Formula  Symmetry  Case  measured  Functional  Calculated band gap [eV]
MoO₄W  Pc  -  -  PBEsol  0.0
Ni₅Ti  F-43m  -  -  LDA (VWN)  0.0
SiO2  Fd-3m  at 1.5 GPa  SiO2 (phase not stated) at ambient pressure: band gap 9.0 eV (indirect)  LDA  5.3
Pt₃Se₈Zr  C2/m  uniaxial strain ∥ [001]: +3%, transverse dimensions constant  -  PBE  0.0
LuAgS2  I41/amd  +1.6% biaxial strain in the (100) plane  -  r2SCAN  1.3
AgF₆Na₅  P2/m  +1.6% strain applied along the [100] axis  -  PBE  2.5
In2AlN3  P3m1  -  -  PBEsol  0.3
MoTiCN  Pm  on the lattice of CrTiCN  -  LAK  0.0
NbO₉Sr₃Zr₂  P-3m1  +2.25% strain applied along the [11-20] axis  -  PBEsol  0.0
wurtzite aluminum phosphide  P6₃mc  biaxial ε∥ = -1.2%, (11-20) plane  unstrained AlP (zincblende, F-43m): band gap 2.41 eV (298 K, indirect)  GW (G₀W₀@LDA)  2.5
PZT 50/50  Pmm2  uniaxial strain ∥ [010]: -4.5%, transverse dimensions constant  -  PBE  2.3
Al₂GaN₃  P3m1  under biaxial strain of +2% in the (11-20) plane, other dimensions fixed  Al2GaN3 (alloy, P63mc): band gap 4.87 eV (film, optical transmittance and reflectance)  PBEsol  2.6
HfS₄V  P-3m1  biaxial ε∥ = -2%, (0001) plane  -  PBE+D3(BJ)  0.0
GaIn₂P₃  P3m1  -  -  RPBE  0.4
cubic perovskite cesium germanium bromide  -  -  -  GLLB-SC  1.2
Ge₃NiPt₂Ti₃  I-4m2  -  -  GW (G₀W₀@PBEsol)  0.9